First-principles data

| compound | symmetry | case | method | remark | result | lab value |
|---|---|---|---|---|---|---|
| ScCsH2P2O8 | P2_1/c, no. 14 | - | vdW-DF-C09 | doubtful | hole effective mass mh* harmonically averaged over directions 2.977 m_0 | - |
| ZnAgAsO4 | I-4, no. 82 | - | SevenNet-0 (machine-learned potential) | - | lowest zone-centre optic mode frequency (negative when imaginary) 50.89 cm⁻¹ | - |
| CaSiSeO6 | P312, no. 149 | - | HSE06 hybrid DFT | - | cell volume per atom 11.0 Å³ per atom | - |
| BiAuSr | P4/nmm, no. 129 | - | PET-MAD-S 1.6 (machine-learned potential) | - | relative energy E_rel (reference: P-6m2 structure) 70.93 meV atom⁻¹ | - |
| rock-salt SnSe | Fm-3m | started as rocksalt | rev-vdW-DF2 | - | cell volume per atom 27.3 Å³ per atom | volume = 27.27 Å³/atom (diffraction) |
| Hf2Te | Cmcm, no. 63 | - | DFT (PBEsol) | - | D(E) averaged from about 0.2 eV below to about 0.2 eV above EF 0.636 states/eV per atom | - |
| V2SnS4Se2 | P3m1 | - | PBEsol+DMFT | - | largest lasting magnetic moment of any d shell in the paramagnetic regime 0.518 μB; highest instantaneous on-site magnetic moment of the d electrons 1.822 μB; ratio of the quasiparticle effective mass to the band mass 1.383 | - |
| layered LiNiO2 | R-3m | at 4 GPa | DFT (PBEsol) | - | cell volume per atom 8.0 Å³ per atom | - |